## Pd2YSb (P6_3/mmc, no. 194)
r2SCAN meta-GGA results
volume: 20.2 A^3/atom

## ordered Mg0.4Zn0.6S0.4Te0.6 (R3m, no. 160), under uniaxial strain of -3% in the [1-100] direction, other dimensions fixed
r2SCAN meta-GGA results
hole conductivity effective mass (directional harmonic mean): 0.323 m0
E(ε) − E(0): 6.874 meV/atom
stress along the uniaxial loading direction (positive for tension): -2.741 GPa

## POCl3 (Pmn21)
rev-vdW-DF2 results
ΔEf: -1.16 eV per atom
experimental value: POCl3 (phase not stated): formation enthalpy = -628.9 kJ/mol (298 K)

## ordered Hf0.5Zr0.5O2 (Cmmm, no. 65), [100]–[001] shear strain: +0.75%
MACE-MPA-0 (machine-learned potential) results
E(ε) − E(0): 0.232 meV/atom
shear stress τ: 0.767 GPa

## Cu2SrGeS4 (P3_221, no. 154), uniaxial strain ε = +1.5% along [11-20]
r2SCAN meta-GGA results
volume: 20.8 A^3/atom
experimental value: unstrained Cu2SrGeS4 (P32): volume = 20.81 Å³/atom (diffraction)

## D022 niobium trialuminide (I4/mmm, no. 139), (110) in-plane biaxial strain of -1%
HSE06 hybrid DFT results
volume: 15.5 A^3/atom

## AgW6Se8 (R-3, no. 148)
PET-OMat-S (machine-learned potential) results
C44: 33.90 GPa
ν (Hill average): 0.293
aggregate compressional wave velocity VP: 3.175 km/s
shear sound speed (polycrystalline): 1.718 km/s
elastic Debye temperature θD: 206.5 K

## Pb3Ca (Pm-3m, no. 221)
DFT (PBEsol) results
remark: doubtful
near-Fermi-level density of states (DOS, window half-width ≈ 0.2 eV): 0.493 states/eV per atom
average Fermi velocity: 4.935 10⁵ m/s

## AlBN2 (Aem2, no. 39)
r2SCAN+rVV10 results
volume: 10.1 A^3/atom

## Zn4Au5Ge (P4/mmm, no. 123), at 4 GPa
HISS results
near-Fermi-level density of states (DOS, window half-width ≈ 0.2 eV): 0.183 states/eV per atom

## Ac2O3 (actinium(III) oxide) (P-3m1, no. 164)
HSEsol results
calculated VBM–CBM gap: 4.82 eV

## Al3B3N3SbP2 (P31m), +0.75% biaxial strain in the (0001) plane
HSE06 hybrid DFT results
cell parameter a: 5.625 Å
c: 5.434 Å
mass density: 3.782 g cm⁻³
mean nearest-neighbour (NN) spacing: 1.799 Å
shortest bond length from B to its first coordination sphere: 1.597 Å
distance from B to its farthest first-shell neighbor: 1.597 Å